r2SCAN predicts that NiPt in Amm2 has a volume per atom of 13.3 Å³/atom.
HSE06 predicts that Mg4HgPbSe4Te2 in Cm (+1.5% biaxial strain in the (010) plane) has a volume per atom of 31.1 Å³/atom.
PBEsol gives VRuCoIn in P4mm a volume per atom of 14.0 Å³/atom.
In the lab, C10H2Cl2O2S2 (P21/c) at ambient pressure shows a volume of 14.55 Å³/atom (100 K, diffraction). r2SCAN+D3(BJ) predicts that C10H2Cl2O2S2 in P21/c (at 4 GPa) has a volume per atom of 11.7 Å³/atom.
CHGNet 0.3.0 (machine-learned potential) predicts that IrWO4 in I41md (+0.8% uniaxial strain along [100]) has a volume per atom of 11.6 Å³/atom.
vdW-DF3-opt1 gives SrPtCuZn in R3m a volume per atom of 20.7 Å³/atom.
PET-OMat-S (machine-learned potential) gives CdBiSeS in R3m a volume per atom of 25.5 Å³/atom.
In experiments on unstrained Ac2O3 (P-3m1), the volume is 18.16 Å³/atom (diffraction). r2SCAN gives actinium sesquioxide in P-3m1 (-2% biaxial strain in the (0001) plane) a volume per atom of 18.0 Å³/atom.
HSE06 gives Zr4NiPdGe2Si2 in Cm a volume per atom of 16.8 Å³/atom.
r2SCAN+rVV10 predicts that ZrVSe4 in P2/m has a volume per atom of 23.0 Å³/atom.
r2SCAN gives Hf5Al2N3 in R-3m a volume per atom of 14.8 Å³/atom.
PBEsol predicts that Ta2MoO8 in Cmm2 has a volume per atom of 13.8 Å³/atom.